Simulation summary

compound	space group	experiment	method	result
Cs2AgAuCl6	I4/mmm	-	r2SCAN, averaged at 300 K	mean hole mass 0.638 mₑ
hexagonal Li8CuN3	P6/mmm	-	r2SCAN+rVV10, averaged at 300 K	mean hole mass 1.17 mₑ
Zn2SiO4-II	-	-	a calculation of effective masses (r2SCAN on HSE06's structure, without spin-orbit coupling)	mean hole mass 5.41 mₑ; density-of-states mass of the electrons 0.36 mₑ; electron mass in the lightest direction 0.36 mₑ; electron mass in the heaviest direction 0.38 mₑ; electrons' distance to the next band at their edge 3.89 eV; density-of-states mass of the holes 15.73 mₑ
3C-GaP	-	hole mass 0.6 m_e (weighted average)	r2SCAN, averaged at 300 K	mean hole mass 0.406 mₑ
trigonal GaSnSbO6	P312	-	a calculation of effective masses (r2SCAN on HSE06's structure, without spin-orbit coupling)	mean hole mass 2.73 mₑ; density-of-states mass of the electrons 0.21 mₑ; electron mass in the lightest direction 0.21 mₑ; electron mass in the heaviest direction 0.22 mₑ; electrons' distance to the next band at their edge 5.00 eV; density-of-states mass of the holes 9.82 mₑ
ZrIBr	Pnma	-	r2SCAN, averaged at 300 K	mean hole mass 0.99 mₑ
HfSiTe4	Cmc21	-	a calculation of effective masses (r2SCAN on HSE06+D3's structure, without spin-orbit coupling)	mean hole mass 0.60 mₑ; density-of-states mass of the electrons 0.85 mₑ; electron mass in the lightest direction 0.35 mₑ; electron mass in the heaviest direction 0.68 mₑ; electrons' distance to the next band at their edge 0.25 eV; density-of-states mass of the holes 0.74 mₑ
2H-MoSe2	P6_3/mmc	MoSe2 (P63/mmc): hole mass 0.6 m_e (monolayer, 80 K, micro-ARPES)	r2SCAN+D4, averaged at 300 K	mean hole mass 0.94 mₑ
orthorhombic LiSr2CuAs2	Pmmn	-	r2SCAN+rVV10, averaged at 300 K	mean hole mass 0.294 mₑ
monoclinic KAcSiTe4	P2_1	-	r2SCAN+rVV10, averaged at 300 K	mean hole mass 0.58 mₑ
trigonal B2SeS	P3m1	-	r2SCAN, averaged at 300 K	mean hole mass 0.75 mₑ
trigonal LiMnAuTe2	P3m1	-	r2SCAN+rVV10, averaged at 300 K	mean hole mass 0.71 mₑ
tetragonal Sr2GaNbO6	I4/mmm	-	r2SCAN+rVV10, averaged at 300 K	mean hole mass 2.07 mₑ
chalcopyrite CuFeSe2	-	-	r2SCAN+rVV10, averaged at 300 K	mean hole mass 0.77 mₑ
Cu2ZrSeS2	Pmma	-	a calculation of effective masses (r2SCAN on HSE06's structure, without spin-orbit coupling)	mean hole mass 0.47 mₑ; density-of-states mass of the electrons 0.48 mₑ; electron mass in the lightest direction 0.38 mₑ; electron mass in the heaviest direction 0.59 mₑ; electrons' distance to the next band at their edge 0.28 eV; density-of-states mass of the holes 0.64 mₑ
trigonal CuSH	P-3m1	-	a calculation of effective masses (r2SCAN on HSE06+D3's structure, without spin-orbit coupling)	mean hole mass 0.73 mₑ; density-of-states mass of the electrons 0.45 mₑ; electron mass in the lightest direction 0.28 mₑ; electron mass in the heaviest direction 1.42 mₑ; electrons' distance to the next band at their edge 1.34 eV; density-of-states mass of the holes 1.62 mₑ